First-principles data

The $\mathrm{Pb_{In}}$ defect (site 2 of 6) in In$_6$Al$_2$P$_7$Sb (space group #160) (1-in-18 replacement) was studied in PBEsol, where its computed E$_{gap}$ (HOMO-LUMO) equals 0.000 eV.

Within optB88-vdW, a (110) slab of NbNi intermetallic (space group #123) (7.6 Å thick film) (remark: doubtful: it includes the strain energy of another functional's geometry) is found to have a surface energy γ of 2.41 J m-2.

The (110) surface of NbMoPd4 (space group Pmmm) (6.8 Å film) was studied in PBEsol, where its near-Fermi-level density of states (DOS, window half-width ≈ 0.2 eV) equals 0.830 states/eV per atom.

The (11-20) surface of TlCrVI6 (space group P312) (10.6 Å film) was studied in HISS, where its maximum atom-resolved spin moment equals 3.742 μB.

Within r2SCAN, potassium tetrachloridoferrate(III) (space group #14) is found to have a net spin moment of 0.83 μB/atom.

Within r2SCAN, the strontium iridium silicide SrIr$_2$Si$_2$ (space group #139) is found to have a ΔE$_f$ of -0.96 eV per atom.

Within SG4, the neutral $\mathrm{V_{Au}}$ defect in barium gold silicide BaAu$_3$Si (space group #146) (simulation box of 35 atoms) is found to have a near-Fermi-level density of states (DOS, window half-width ≈ 0.4 eV) of 0.327 states/eV per atom.

Within HSE06+D3(BJ), Hf2Ti2S5Se3 (space group Pm) is found to have a computed maximum gap around the Fermi energy of 0.474 eV and a computed E$_{gap}$ (HOMO-LUMO) of 0.474 eV.

Within HSE06, a (100) slab of potassium cadmium tin sulfide K$_2$CdSnS$_4$ (space group #82) (10.9 Å thick film) is found to have an ionization potential (IP) of 6.38 eV.

Within HSE06, the neutral $\mathrm{Ta_{Nb}}$ defect in TaNbW$_6$ intermetallic (space group #65) (32-site supercell, all Δμ = 0 relative to the elemental phases) (remark: doubtful: it includes the strain energy of another functional's geometry) is found to have a formation energy E$_f$ of -0.12 eV.

Within MS1, Mg$_4$HgSeTe$_4$ (space group #44) is found to have a ΔE$_f$ of -0.85 eV per atom.

Within rVV10, a neutral Ti vacancy in TiRhAl5 (space group P4/mmm) (28-atom cell) is found to have a near-Fermi-level density of states (DOS, window half-width ≈ 0.4 eV) of 0.373 states/eV per atom.

Pd5Ni4 (space group Immm) was studied in r2SCAN, where its near-Fermi-level density of states (DOS, window half-width ≈ 0.2 eV) equals 0.917 states/eV per atom, its spin polarisation in the vicinity of the Fermi level equals -70.63 % and its maximum atom-resolved spin moment equals 1.041 μB.

A (10$\bar{1}$0) slab of scandium gallium germanide Sc$_3$Ga$_4$Ge$_2$ (space group #189) (17.8 Å thick film) was studied in HSE06, where its work function Φ equals 3.55 eV.

Within r²SCAN+D3(BJ)-ATM, the cadmium zinc oxide Cd$_5$ZnO$_6$ (space group #12) is found to have a computed band gap of 0.22 eV. In experiments on Cd5ZnO6 (alloy, Fm-3m), the optical gap is 2.88 eV (film, optical absorption).

In$_7$Sn$_3$ intermetallic (space group #186) was studied in vdW-DF2, where its near-Fermi-level density of states (DOS, window half-width ≈ 0.4 eV) equals 0.621 states/eV per atom.

A (100) slab of AlB$_2$As$_3$ (space group #119) (3.5 Å thick film) was studied in PBEsol, where its computed band gap equals 0.49 eV.

the strontium indium tin oxide SrIn$_2$SnO$_6$ (space group #148) was studied in LDA, where its computed band gap equals 2.29 eV.

Within HSE06, the $\mathrm{Cu_{Zn}}$ defect in Pt$_5$PdZn$_2$ intermetallic (space group #55) (1-in-8 replacement) (remark: doubtful: it includes the strain energy of another functional's geometry) is found to have a substitution energy of 1.17 eV.

The neutral $\mathrm{Al_{As}}$ defect in AlB$_4$N$_4$As (space group #119) (50-site supercell, all Δμ = 0 relative to the elemental phases) was studied in LAK (remark: doubtful: it includes the strain energy of another functional's geometry), where its formation energy E$_f$ equals 0.63 eV.

Within MVS, the neutral $\mathrm{Ti_{Hf}}$ defect in Hf$_2$TiS$_2$Se$_4$ (space group #164) (simulation box of 36 atoms) (remark: doubtful: the average over energy may be far from the value at the Fermi level itself, and can even change the other way) is found to have a near-Fermi-level density of states (DOS, window half-width ≈ 0.4 eV) of 0.177 states/eV per atom.

A two-dimensional (2D) nanosheet of titanium trisulphide was studied in HSE12s, where its CBM depth below vacuum equals 4.69 eV.

The (100) surface of AgCu2Al (space group Pmmn) (4.3 Å film) was studied in HSEsol, where its computed band gap equals 0.00 eV.

Within HSE06, a (11$\bar{2}$0) slab of lead metastannate (space group #148) (8.2 Å thick film) is found to have an ionization potential (IP) of 6.96 eV.